Calculated properties

Q: What does DFT (PBEsol) give for Al1 B1 N4 Y2 (space group Pm)?
A: The E_form is -1.3 eV/atom.

Q: What does DFT (r2SCAN) give for zinc germanium nitride (space group P6̄m2)?
A: The mean density of states in a window of roughly ±0.2 eV centred on E_F is 0.375 states/eV per atom.

Q: What does revPBE give for alpha-Ti (space group P63/mmc) (+1.5% uniaxial strain along [1-100])?
A: The mean density of states in a window of roughly ±0.2 eV centred on E_F is 1.120 states/eV per atom, the strain energy is 1.456 meV atom⁻¹ and the axial stress under uniaxial loading (tensile positive) is 1.694 GPa.

Task: estimate the DFT (PBE) result for Hf1 O5 W1 (space group Pmn2₁) (under 10 GPa).
Answer: lattice constant a 3.797 angstrom, b lattice parameter 3.865 angstrom, c-axis length 13.11 angstrom, mass density 7.633 g/cm3, ⟨d_NN⟩ 1.885 angstrom and minimum distance from Hf to its nearest neighbors 1.954 angstrom

In experiments on InBr (Cmcm), the band gap is 2.13 eV (an indirect exciton gap, at 2 K, by wavelength-modulated absorption, on a single crystal).
Task: estimate the DFT-LDA result for indium(I) bromide (space group Cmcm) (lattice fixed to that of InI).
Answer: calculated band gap 1.2 eV

Q: What does PET-OMat-S+D3(BJ) (machine-learned potential) give for Mo1 S4 Sn1 (space group P6̄m2) (under 1.5 GPa)?
A: The volume per atom is 19 Å^3/atom.

Task: estimate the revPBE+D3(BJ) result for PbFCl-type calcium hydride bromide (+2% biaxial strain parallel to (001), zero out-of-plane strain) (remark: doubtful: it relaxed to a cell whose proportions differ from the given one's by over 8%).
Answer: strain energy 4.723 meV atom⁻¹ and average in-plane stress (tensile positive) 1.970 GPa

Task: estimate the DFT (PBEsol) result for ordered Sc₀.₅Al₀.₅N (space group C2/m) (+3% biaxial strain parallel to (001), zero out-of-plane strain).
Answer: ε(0) 83